Simulation summary

crystal  space group  system  theory  result  experiment
Al3PAs2  P3m1  -  PBE+D3(BJ)  hole eff. mass (directional harmonic avg.) 0.274 m₀  -
hexagonal gallium nitride  -  -  r2SCAN+D3(BJ)  c33 382.5 GPa; c44 100.5 GPa; Hill-averaged Poisson ratio 0.260; Vickers hardness H_V from an empirical formula 17.40 GPa; speed of sound (longitudinal, polycrystalline) 7.611 km/s; shear sound speed (polycrystalline) 4.337 km/s  C33 = 393.8 GPa (wurtzite, 0 K, through-thickness acoustic resonance), C44 = 105 GPa (298 K), Poisson's ratio = 0.255 (isotropic average of measured elastic constants), microindentation hardness = 12 GPa (300 K), longitudinal speed of sound = 7.8 km/s (from the single-crystal elastic constants), transverse speed of sound = 4.444 km/s (single crystal, average of measured single-crystal elastic constants)
InAgAu  P6₃/mmc  -  PBEsol  ΔE_f -0.07 eV/atom  -
In₃Cu₇  C2  +2% [010] uniaxial strain, lateral dimensions fixed  PW91  calculated energy gap 0.00 eV  -
Nb₂TaN₃  P-3m1  -  PBE  density of states within about 0.2 eV of the Fermi energy 0.428 states/eV per atom  -
KLuS₂ (potassium lutetium sulfide)  R-3m  +3% equibiaxial strain in (10-10)  LDA  ΔE vs. the undeformed cell 12.79 meV atom⁻¹; average in-plane stress (tensile positive) 3.007 GPa  -
Pt₄MoZrSi₆  Pm  -  PBEsol  atomic volume 15.2 Å3/atom  -
Ga₂AlN₃  Imm2  +1.5% equibiaxial strain in (001)  PET-OMat-S (machine-learned potential)  atomic volume 11.5 Å3/atom  -